Q: What does DFT (r2SCAN) give for the Fe-Pd compound FePd3 [No. 139]?
A: The formation energy is -0.16 eV atom⁻¹.
As measured, FePd3 (Pm-3m) has a formation enthalpy of -63.99 kJ/mol (high-temperature direct synthesis calorimetry).

Task: estimate the r²SCAN+U result for Fe3B7O13Cl [No. 161].
Answer: formation energy -2.39 eV atom⁻¹

Q: What does r²SCAN+rVV10 give for Ba8Sb5H [No. 82]?
A: The formation energy is -1.21 eV atom⁻¹.

Q: What does DFT (r2SCAN) give for fcc K?
A: The formation energy is 0.00 eV atom⁻¹.

Task: estimate the DFT (r2SCAN) result for ScHf2TaC4 (scandium hafnium tantalum carbide) [No. 10].
Answer: formation energy -0.94 eV atom⁻¹

Q: What does DFT (r2SCAN) give for SnGe2O6 [No. 15]?
A: The formation energy is -1.76 eV atom⁻¹.

Task: estimate the DFT (r2SCAN) result for Pd2Cu6Ge (palladium copper germanide) [No. 12].
Answer: formation energy -0.07 eV atom⁻¹

Task: estimate the DFT (r2SCAN) result for Rb3H3P2O8 [No. 12].
Answer: formation energy -2.07 eV atom⁻¹